Q: What does HSE06 give for Al2GaN3 [Immm] (-0.8% uniaxial strain along [010])?
A: The computed band gap is 4.18 eV.
When Al2GaN3 (alloy, P63mc) is measured, the band gap is 4.87 eV (film, optical transmittance and reflectance).